At the DFT-PBE level, Co4 Fe5 Ni1 (space group P4/mmm, No. 123) shows a cell volume per atom of 12 Å³ per atom.

At the LAK level, a freestanding sheet of B1 N1 (remark: without LO-TO splitting) shows a highest optical phonon frequency at Γ of 1372 cm^-1.

According to DFT-PBEsol, Pb3 S4 Zn1 (space group R-3m, No. 166) (under an applied pressure of 6 GPa) has a calculated E<sub>g</sub> of 0.0 eV.

At the MACE-MPA-0 (machine-learned potential) level, Mg2 O3 Zn1 (space group C2/m, No. 12) (ordered C2/m structure with 50% unlike-atom pairs) shows an enthalpy of formation of -2.4 eV atom⁻¹.

At the DFT-PBEsol level, Ba1 O6 Pb1 Sn2 (space group P4/mmm, No. 123) (remark: without LO-TO splitting) shows a highest optical phonon frequency at Γ of 717 cm^-1.

At the DFT-PBEsol level, Au3 Co3 Fe2 (space group P-4m2, No. 115) (in the Fe<sub>2</sub>Co<sub>3</sub>Cu<sub>3</sub> lattice) (remark: doubtful: the k-mesh, or the interpolation on it, may be too coarse) shows a DOS near E<sub>F</sub> (about ±0.2 eV) of 0.767 states/eV per atom and a spin polarisation near the Fermi level of -63.81 %.

At the DFT-PBEsol level, Ge1 Sn5 (space group F222, No. 22) ((001) plane strained biaxially by -1%) shows a cell volume per atom of 25 Å³ per atom.

At the DFT (LDA) level, monoclinic ZrO<sub>2</sub> (space group P2<sub>1</sub>/c, No. 14) (+3% biaxial (001) strain at constant perpendicular cell length) (remark: doubtful) shows a conduction-band effective mass of 1.57 m_e.

According to DFT-PBEsol, B1 C2 N1 (space group P222<sub>1</sub>, No. 17) ([001] axis strained uniaxially by -1%) has a cell volume per atom of 6 Å³ per atom.

According to HSEsol, Ba1 O6 Sr1 Ti2 (space group Pmm2, No. 25) has a calculated direct band gap of 3.736 eV. In the lab, Ba1 O6 Sr1 Ti2 (alloy, Pm-3m) shows a smallest direct gap of 3.96 eV (film, optical transmittance).

At the PBE+D3(BJ) level, Al2AsSb (space group Pmn21) (-4.5% uniaxial strain along [010], other dimensions held) (remark: doubtful) shows a hole conductivity effective mass (directional harmonic mean) of 0.221 m_e.

According to DFT-PBEsol, Ni3 Sn4 (space group C2/m, No. 12) has a cell volume per atom of 17 Å³ per atom. Experiment gives it a volume of 17.86 Å³/atom (diffraction).

At the PET-OMat-S+D3(BJ) (machine-learned potential) level, Br1 Hg2 N1 (space group R3m, No. 160) (under an applied pressure of 4 GPa) shows a min. optical phonon freq. at Γ (imag. as negative) of 21.31 cm^-1.

According to PET-OMat-S (machine-learned potential), C4 Hf1 Mo1 Si2 (space group P3m1, No. 156) ((0001) plane strained biaxially by -3%) has a cell volume per atom of 12 Å³ per atom.

According to DFT-PBE, Cs2 Mn1 S2 (space group Ibam, No. 72) has a cell volume per atom of 34 Å³ per atom. Experimentally, it has a volume of 33.54 Å³/atom (diffraction).

At the PBEsol0 level, Bi1 Cu1 F4 (space group R-3m, No. 166) shows a calculated E<sub>g</sub> of 3.4 eV.